Formula & Symmetry & Case & Functional & Incompressibility [GPa] & experiment \\
\hline
cubic GeTe & - & - & GGA-PBE & 50 & GeTe (R3m): bulk modulus = 36.7 GPa (resonant ultrasound spectroscopy at room temperature) \\
K3P & P63/mmc & on the lattice of K3As & GGA-PBE & 10 & - \\
MoOs2Al & Fm-3m & - & MACE-MPA-0 (machine-learned potential) & 364 & - \\
Cd3SeTe2 & Imm2 & on the lattice of Hg3SeTe2 & GGA-PBE & 34 & - \\
PbMgSSe & Pmm2 & - & GGA-PBE & 37 & - \\
Li2AgCd & F-43m & - & PET-OMat-S (machine-learned potential) & 40 & - \\
NbAs & I41md & - & r²SCAN & 171 & bulk modulus = 180 GPa (tetragonal, high-pressure XRD) \\
HfMoC & Pnma & - & MACE-MPA-0 (machine-learned potential) & 186 & - \\
Cd2ZnSeTe2 & Imm2 & - & PET-OMat-S (machine-learned potential) & 40 & - \\
B2NP & P3m1 & - & LDA & 229 & - \\
Heusler VFe2Al & - & - & GGA-PBEsol & 240 & - \\
ZnTe & - & - & PET-OMat-S (machine-learned potential) & 41 & bulk modulus = 51 GPa (cubic ZnS type, mean cation polyhedral modulus, equals crystal's by symmetry) \\
Hg5S4Te & I-4m2 & - & Stillinger-Weber (force field) & 61 & - \\
alpha-GeS & - & - & optB88-vdW & 31 & bulk modulus = 40.7 GPa (alpha-SnS type) \\
TaAl & P-6m2 & - & GGA-PBE & 155 & - \\
ScNbSi4 & I4/mmm & - & PET-OMat-S (machine-learned potential) & 109 & - \\
MgO & F-43m & - & LDA & 132 & MgO (phase not stated): bulk modulus = 166 GPa (293 K, cubic, from single-crystal elastic constants) \\
SnSiGe2 & P-4m2 & - & r²SCAN & 68 & - \\
NaLiZrMoO6 & R3 & - & PET-MAD-S 1.6+D3(BJ) (machine-learned potential) & 95 & - \\
KTaO3 & Pm-3m & - & vdW-DF & 176 & bulk modulus = 235 GPa (cubic perovskite, adiabatic) \\
SnSi2 & Cm & on the lattice of GeSi2 & GGA-PBEsol & 102 & - \\
Al & - & - & WC & 82 & bulk modulus = 75 GPa (293 K) \\
RbF & Fm-3m & - & SCAN & 32 & bulk modulus = 27.72 GPa (NaCl structure, 298 K, from single-crystal elastic constants) \\
Ni4CuIn5 & P4/m & - & SevenNet-0 (machine-learned potential) & 122 & - \\
SnSi5 & I-4m2 & - & GGA-PBE & 76 & - \\
Fe2Co3Ni3 & Pmmm & - & MEAM (force field) & 206 & - \\
ScYN2 & P4/mmm & - & LDA & 198 & - \\
Cu3PTe4 & I-42m & - & MACE-MPA-0 (machine-learned potential) & 48 & - \\
Ta & Im-3m & - & LDA & 223 & bulk modulus = 191 GPa (bcc) \\
Zn2HfSiO6 & R3 & - & MACE-MPA-0 (machine-learned potential) & 205 & - \\
hexagonal WSi2 & P6222 & - & GGA-PBEsol & 235 & WSi2 (I4/mmm): bulk modulus = 222 GPa \\
Cu & Fm-3m & - & r²SCAN & 163 & bulk modulus = 138 GPa (fcc) \\